First-principles data

Compound, Space group, Case, Method, Remark, Result, expt.
tetragonal Cu2Se4SnZn, "I-42m, #121", +3% biaxial strain parallel to (001), DFT-PBE, doubtful, mean biaxial stress (tension positive) 1.655 GPa, -
orthorhombic O6Pb2SnTi, "Pmm2, #25", -, r2SCAN0, -, computed E_g (direct) 4.189 eV, -
CdZn2Te3, P63mc, -, DFT-r2SCAN, -, lowest zone-center optical phonon frequency (negative if imaginary) 21.50 cm^-1, -
Mn2PBr, P3m1, -, DFT (LDA), -, magnetic moment per atom 0.05 μ_B/atom, -
tetragonal AgBiO2, "P4mm, #99", -, MACE-MPA-0 (machine-learned potential), doubtful: it relaxed to a cell whose proportions differ from the given one's by over 8%, c11 50.72 GPa; c12 51.11 GPa; c13 17.24 GPa; c33 18.68 GPa; c44 -6.02 GPa, -
rhombohedral Pb7SiSn2, "R3m, #160", -, DFT-PBE, -, density of electronic states g(E) within roughly 0.2 eV on either side of the Fermi level 0.281 states/eV per atom; VRH shear modulus G 12.75 GPa; VRH-averaged elastic modulus E 33.40 GPa; c11 48.13 GPa; c12 20.68 GPa; c13 18.41 GPa, -
monoclinic ordered Hf0.25Zr0.75Si, "Pm, #6", -, DFT-PBEsol, -, density of electronic states g(E) within roughly 0.4 eV on either side of the Fermi level 0.289 states/eV per atom, -
tetragonal CdCuO4Pb2, "P4/mmm, #123", -, DFT-PBE, -, theoretical density 7.897 g/cc; average nearest-neighbor distance 2.124 Å; a-axis length 3.858 Å; length of lattice vector c 9.243 Å; mean distance between the cadmium site and the 2 closest atoms 1.987 Å, -
trigonal S, "P3_121, #152", -, r2SCAN+rVV10, -, volume 24.7 Å³ per atom, S (Fddd): volume 25.78 Å³/atom (diffraction)
orthorhombic Ni5Pt, "Cmmm, #65", "+2% uniaxial deformation along [001], cell otherwise fixed", DFT-PBE, -, magnetic moment per atom 0.61 μ_B/atom, -
monoclinic HfO6SiSn, "P2, #3", fixed SnGeSiO6 cell, DFT-PBE, -, computed E_g (direct) 3.404 eV, -
B1 InN, -, shear strain of +0.75% between the [110] and [001] directions, SCAN, -, strain energy per atom 0.281 meV atom⁻¹; shearing stress 0.965 GPa, -
alpha-Sn, Fd-3m, -, revPBE, -, volume 37.6 Å³ per atom, volume 34.19 Å³/atom (diffraction)
rhombohedral CoNi2O6S, "R3, #146", -, DFT-PBE, doubtful, formation energy per atom -0.62 eV atom⁻¹, -
tetragonal Cu2HgTe4Ti, "I-42m, #121", -, AM05, -, volume 28.9 Å³ per atom, -
orthorhombic CaCuOS, "Cmcm, #63", -, DFT-PBE, -, density of electronic states g(E) within roughly 0.2 eV on either side of the Fermi level 0.590 states/eV per atom, -